DFT results

compound  symmetry  system  experimental value  method  remark  result
CdTe  P-3m1  -  CdTe (F-43m): density 5.86 g/cm³ (300 K), cohesive energy 2.2 eV per atom  DFT-PBE  -  density 5.32 g/cm³; energy above competing phases 87 meV/atom; cohesive energy 1.96 eV/atom
BeAl2C2  P63mc  -  -  DFT-PBE  -  formation energy -0.10 eV per atom
scandium oxide fluoride  P213  -  -  DFT-r2SCAN  -  formation energy -3.96 eV per atom
NiTiN2  R-3m  -  -  DFT-r2SCAN  -  volume 9.3 Å³ per atom
cinnabar-type mercury(II) selenide  -  -  HgSe (F-43m): formation enthalpy -46 kJ/mol (298 K, thermochemical tables)  optB86b-vdW  -  formation energy -0.16 eV per atom
NaGaS2  I-42d  -  -  HSEsol  -  formation energy -1.09 eV per atom
FeMo3O6  Pc  -  -  r²SCAN+U  the magnetic order is undecided  net magnetic moment 0.00 μB per atom
RbU2O6  Ima2  -  -  DFT-r2SCAN  -  largest atomic moment 0.89 μB; magnetisation 0.00 T; lead of parallel spins over the best other order -6 meV per magnetic atom
PbCrO(BO3)  Pnma  -  -  r²SCAN+U  -  calculated least direct gap 2.61 eV
Co2Ge3S3  R-3  -  -  DFT-PBE  -  shear modulus 74 GPa; Young's modulus 180 GPa
VReMn  I4mm  -  -  DFT-r2SCAN  -  largest atomic moment 3.01 μB; magnetisation 0.00 T; size of the spin polarisation at Fermi level 0.0 %; lead of parallel spins over the best other order -116 meV per magnetic atom
CsNi3Sn5  P6/mmm  compare: unasked  -  DFT-PBE  -  volume in PBE 27.03 Å³ per atom; formation energy in PBE -0.225 eV per atom
titanium(II) oxide  Fm-3m  -  -  DFT-PBE  -  net magnetic moment 0.00 μB per atom
TlLaTe4  P4/nbm  -  -  r²SCAN+rVV10  -  mass that the first step takes up as O2 0.6 %
LiCaAs  Pnma  -  -  r²SCAN+rVV10  -  volume 23.9 Å³ per atom
EuTiBO5  C2/c  -  -  the Hubbard-I limit (on PBEsol, with multiplets scaled to measurement)  -  charge-transfer energy from the filled bands to the 4f shell 3.08 eV; valence of the lanthanide in the Hubbard-I limit 3
LiSeO3F  P1  -  -  DFT-r2SCAN  -  volume 17.8 Å³ per atom
SbNS2Cl6  Immm  -  -  r²SCAN+rVV10  -  density 2.72 g/cm³; energy above competing phases 72 meV/atom; cohesive energy 2.70 eV/atom
RbCuCl2F  I4/mcm  transition: Néel  -  r²SCAN linear response  -  Curie-Weiss temperature by linear response -286 K; magnon bandwidth by linear response 272 meV; magnon speed by linear response 140.3 km/s
MgWMoO7  R3  -  -  r²SCAN+U  -  density 3.60 g/cm³; energy above competing phases 57 meV/atom
Ba2CuPdO4  Imma  -  -  DFT-r2SCAN  -  formation energy -1.77 eV per atom
K2PtS2  Immm  -  volume 23.82 Å³/atom (diffraction)  DFT-PBE  -  volume 25.0 Å³ per atom
Zn3Si2S7  P42/mnm  -  -  DFT-r2SCAN  -  volume 21.4 Å³ per atom
CsMnP  P4/nmm  -  -  DFT-r2SCAN  -  formation energy -0.66 eV per atom